Computed values

HISS predicts that the trigonal Sn₆Cu₅Au(112̄0) surface [#162] (3.6 Å thick) has a work function of 4.44 eV.
PBEsol gives ZrV6Mn2 [C2/m] a density of states within about 0.4 eV of the Fermi level of 1.072 states/eV per atom.
PET-OMat-S (machine-learned potential) gives a neutral Mo vacancy (V(Mo)) in tetragonal CoRh₂Mo [#139] (32-atom cell, μi = μi(pure element)) a formation energy of 2.77 eV.
r2SCAN+SOC predicts that a neutral P-on-Sb antisite defect (P(Sb)) (site 1 of 3) in orthorhombic Ga₃In₃PSb₅ [#25] (24-atom cell, μi = μi(pure element)) (remark: doubtful: it includes the strain energy of another functional's geometry) has a formation energy of -0.20 eV.
Experiment gives CdZn4S5 (alloy, F-43m) a band gap of 3.25 eV (film, 190 nm, optical absorption). LDA gives the (100) surface of CdZn4S5 [Imm2] (3.8 Å film) a calculated band gap of 2.73 eV.
SG4 predicts that CuAu5Ag2In6Sn2 [Fmm2] (remark: doubtful) has a density of states within about 0.4 eV of the Fermi level of 0.325 states/eV per atom.
HISS gives the tetragonal Al₅NbTi₂(100) surface [#139] (9.8 Å thick) (remark: doubtful: it includes the strain energy of another functional's geometry) a surface energy of 1.91 J/m2.
WC gives the monoclinic Ru₂O₅(001) surface [#12] (9.7 Å thick) a surface energy of 0.89 J/m2.
HSEsol gives the (11-20) surface of UBi2O6 [P-3m1] (7.7 Å film) an electron affinity of 3.06 eV.
r2SCAN+SOC predicts that the bcc tantalum(001) surface (11.5 Å thick) has a density of states within about 0.2 eV of the Fermi level of 0.949 states/eV per atom.
HSE06 gives a neutral P-on-Pd antisite defect (P(Pd)) (4-fold site) in tetragonal AuPd₃La₂P₄ [#115] (40-atom cell, μi = μi(pure element)) (remark: doubtful: it includes the strain energy of another functional's geometry) a formation energy of 2.58 eV.
HISS+SOC gives the (010) face of orthorhombic indium bismuthide (InBi) [#59] (11.3 Å thick) a work function of 4.03 eV.
PBEsol+DMFT gives lacunar spinel GaTi₄S₈ a largest lasting moment of a d shell in the paramagnet of 0.297 μB and a largest instantaneous moment of a d shell of 1.520 μB.
HSE06 gives the orthorhombic Zn₃Au₂Y₃(010) surface [#63] (10.3 Å thick) a density of states within about 0.2 eV of the Fermi level of 0.589 states/eV per atom.
r2SCAN predicts that the tetragonal ordered MgSe₀.₅Te₀.₅(110) surface [#123] (14.3 Å thick) has an ionization potential of 5.38 eV.
HSE06 predicts that substitutional Al on the Sn site (Al(Sn)) (site 4 of 4) in trigonal Sn₄Pb₂S₃Se₃ [#156] (substituted fraction x = 1/12) has a calculated widest gap near the Fermi level of 0.526 eV and a calculated gap between filled and empty levels of 0.000 eV.